We ran r2SCAN+rVV10 on cubic BeCd3Se4 in P-43m and found that its computed bandgap is 1.63 eV.
When monoclinic rubidium tantalate is calculated with r²SCAN, the computed bandgap is 4.12 eV.
We ran r²SCAN on Suzuki phase MgLi6Br8 and found that its computed bandgap is 5.57 eV.
When monoclinic Ca3Sr2P4 in P21/c is calculated with r²SCAN, the computed bandgap is 1.11 eV.
When orthorhombic ZnCa2AsP in Cmc21 is calculated with r²SCAN, the computed bandgap is 1.20 eV.
Experimentally, MnPS3 (C2/m) has a band gap of 3.0 eV (monoclinic). We ran r2SCAN+rVV10 on monoclinic manganese phosphorus trisulfide (MnPS3) in C2/m and found that its computed bandgap is 1.88 eV.
When orthorhombic strontium hydroxide (Sr(OH)2) in Pnma is calculated with r²SCAN, the computed bandgap is 4.78 eV.
Experiment gives LiInO2 (I41/amd) a band gap of 4.0 eV (tetragonal, powder, UV-vis diffuse reflectance). When LiInO2 in I41/amd is calculated with r²SCAN, the computed bandgap is 2.55 eV.
When monoclinic MoTaCa2O6 in C2/m is calculated with r2SCAN+U, the computed bandgap is 2.57 eV.
When Mg2MnTeO6 in R3 is calculated with r2SCAN+U, the computed bandgap is 2.09 eV.
When trigonal PdMgTeO6 in P-31c is calculated with r²SCAN, the computed bandgap is 2.08 eV.
We ran r2SCAN+U on KFe(SO4)2 in C2/m and found that its computed bandgap is 2.55 eV.
We ran r2SCAN+U on triclinic V3BaO8 in P-1 and found that its computed bandgap is 1.20 eV.
We ran r2SCAN+rVV10 on CdBeTe2 in Pna21 and found that its computed bandgap is 2.30 eV.
When hexagonal Ca5P3H in P63/mcm is calculated with r²SCAN, the computed bandgap is 0.99 eV.
When triclinic Ba2P2TeO9 in P-1 is calculated with r²SCAN, the computed bandgap is 4.15 eV.